Simulation summary

formula; space group; system; lab value; functional; remark; calculated band gap [eV]
Ba2InBi; Amm2; -; -; DFT-PBE; -; 0.0
Ta3CP2; Amm2; -; -; DFT-PBEsol; -; 0.0
Ga5P3As2; I-4m2; on the lattice of In5P3As2; unstrained GaAs0.4P0.6 (alloy, F-43m): band gap = 2.1 eV (300 K); PBE+D3; -; 0.0
In3Ga2P3As2; Imm2; -0.5% biaxial strain in the (001) plane; -; DFT-PBEsol; -; 0.3
LiVF3; R-3; -; -; DFT-PBEsol; -; 2.0
beta-GaS; P63/mmc; started as P63/mmc; band gap = 2.5 eV; HSE06@PBE; -; 2.2
Al8C4S3O; R3m; +0.5% biaxial strain in the (0001) plane; -; GLLB-SC; -; 1.5
SrTiO3; P4mm; -0.8% biaxial strain in the (001) plane; unstrained SrTiO3 (perovskite): band gap = 3.2 eV (approximate value); GW (G0W0@LDA); -; 3.6
Ge2SbAsTe5; P3m1; -; -; HSE06@PBE; doubtful: the step to a band edge, which was taken from another method's bands, may not hold here; 0.3
AlInAs2; P-3m1; at 3 GPa; -; rVV10; -; 0.0
BaCdAsF; P4/nmm; +2% uniaxial strain along [001]; -; PBE0@PBE; -; 2.5
TiV; Pm-3m; -; -; WC; doubtful; 0.0
hexagonal WO3; P6/mmm; -; WO3 (P6/mmm): band gap = 2.81 eV (nanostructure, UV-vis diffuse reflectance); DFT-HSE06; -; 1.7
CaI2; Pnnm; -; CaI2 (P-3m1): band gap = 6.0 eV; DFT-r2SCAN; -; 3.9
KCl; Fm-3m; at 3 GPa; KCl (Fm-3m) at ambient pressure: optical gap = 7.8 eV (lowest absorption peak); DFT (LDA); -; 5.5
Cs2PbSnI6; Pmc21; +1.5% biaxial strain in the (001) plane, other dimensions held; CsPb0.5Sn0.5I3 (alloy, Pnma): band gap = 1.34 eV (film, optical absorption); HSE06@PBE; -; 2.7
Ba2ZrSnO6; Fm-3m; -; BaZr0.5Sn0.5O3 (alloy, Pm-3m): band gap = 4.2 eV (UV-vis diffuse reflectance at room temperature); DFT (LDA); -; 4.4
BaSrCdAs2; P3m1; -; -; HSE06+D3(BJ); -; 0.3
GeBiSb3Te7; P3m1; -3.6% biaxial strain in the (0001) plane; -; DFT-PBE; -; 0.0
H2MnO2; C2/m; -; -; PBE0; -; 3.9
Ta; Im-3m; +1.5% biaxial strain in the (001) plane; unstrained Ta (Im-3m): band gap = 0 eV (a metal, no gap); DFT-PBE; -; 0.0
HfSnS4; P-3m1; -; -; HSE06@PBE; -; 1.8
InAsO4; P3121; +0.8% biaxial strain in the (0001) plane; -; HSE06@PBE; -; 4.2
Si3C2Ge; I-4m2; -1.5% biaxial strain in the (001) plane; -; DFT-r2SCAN; -; 0.0
TaWMo4P6; Pmm2; -; -; LAK; -; 0.0
rhombohedral BaTiO3; R3m; -; BaTiO3 (tetragonal perovskite): band gap = 3.2 eV (approximate value); DFT (LDA); -; 2.0
Ge3Si; P3m1; -; -; DFT (LDA); doubtful: the gap is so narrow that the bands may be crossed or inverted; 0.1
CuInO2; P6_3/mmc; on the lattice of CuGaO2; -; DFT-PBEsol; -; 0.9
Sn2Sb2Te5; P-1; P-1 order with 50% unlike pairs; -; DFT-HSE06; -; 0.3
MgS; P3m1; +2% biaxial strain in the (0001) plane, other dimensions held; -; HSE06@PBE; -; 4.1
MnS2; Pnnm; +1.5% uniaxial strain along [100]; unstrained MnS2 (Pa-3): band gap = 2.0 eV (approximate value quoted from Zhou et al.); DFT-HSE06; -; 0.0
cubic NaTaO3; Pm-3m; -; NaTaO3 (orthorhombic perovskite, Pnma): band gap = 4.0 eV; GW (G0W0@LDA); -; 3.8